First-principles data

Within DFT (PBE), a (100) slab of NiPdGe2 (Pmn21) (5.4 Å thick) is found to have an E_vac − EF of 4.35 eV.
A 2D slab of PtAsBr (P3m1) (number of layers: 1) was studied in DFT (PBEsol) (remark: doubtful), where its E_vac − E_VBM equals 5.36 eV.
Within MACE-MPA-0 (machine-learned potential), neutral Si on the Co site (SiCo) in fluorite-type CoSi2 (24-atom host supercell, Co-rich regime) is found to have an E_form of 3.65 eV.
Within DFT (PBE), a (110) slab of Al2CuNi (P4/mmm) (4.1 Å thick) (remark: doubtful: it includes the strain energy of another functional's geometry) is found to have a surface energy per unit area of 1.24 J/m2.
Pd3CoV3TiSi4 (Pm) was studied in DFT (PBEsol), where its net magnetic moment μ equals 0.10 μB per atom.
A (110) slab of CuNiSe2S2 (P2/m) (5.8 Å thick) was studied in DFT (PBE), where its E_vac − EF equals 5.02 eV.
Within DFT (PBE), a (100) slab of Fe2LaSi2 (I4/mmm) (8.1 Å thick) (remark: doubtful) is found to have an E_vac − EF of 4.11 eV.
Neutral W on the Se site (WSe) in WNbS3Se (P3m1) (24-atom supercell, elemental reference states) was studied in optB88-vdW (remark: doubtful: it includes the strain energy of another functional's geometry), where its E_form equals 4.62 eV.
Within DFT (PBEsol), TiZrSr2O6 (I4/m) is found to have an E_f of -3.33 eV/atom.
Within DFT-LDA, a sheet of TiGePTe2 (R3m) (2 layers) (remark: doubtful) is found to have an E_vac − EF of 5.12 eV.
In the lab, SnS2 (P63mc) shows a = 3.649 Å (C27 polytype). In the lab, SnS2 (P-3m1) shows a density of 4.5 g/cm³ (288 to 298 K). 4H-SnS2 (P63mc) was studied in r2SCAN+D3(BJ), where its lattice parameter along the a axis equals 3.659 Å, its c lattice constant equals 11.90 Å, its crystal density equals 4.403 g/cm3, its average nearest-neighbor distance ⟨dNN⟩ equals 2.569 Å and its mean spacing of neighbouring layers equals 5.948 Å.
Te substituting for Cl in Li2ZnCl4 (I41/amd) (1 in 16) was studied in mBJ (remark: doubtful), where its net spin magnetic moment per cell equals 1 μ_B and its largest local magnetic moment (spin contribution) equals 0.501 μ_B.
Within DFT (PBE), a neutral Si vacancy (site 2 of 2) in MoSi2C3 (P3m1) (24-atom cell) is found to have a mean density of states in a window of roughly ±0.4 eV centred on EF of 0.313 states/eV per atom.
The (001) surface of C54 TiSi2 (Fddd) (10.7 Å film) was studied in DFT-LDA, where its surface energy per unit area equals 2.26 J/m2.
Within LAK, Ge2HfSi3N8 (Pm) (remark: doubtful: it includes the strain energy of another functional's geometry) is found to have an alloy formation enthalpy from the P21/m parent compounds GeSi2N4 and GeHf2N4 of 95.43 meV atom⁻¹.
In the lab, bulk Sn (Fd-3m) shows a band gap of 0 eV (at an unstated temperature). The (0001) surface of Sn (P63/mmc) (15.3 Å film, hydrogen-capped) was studied in rVV10, where its calculated band gap equals 0.00 eV.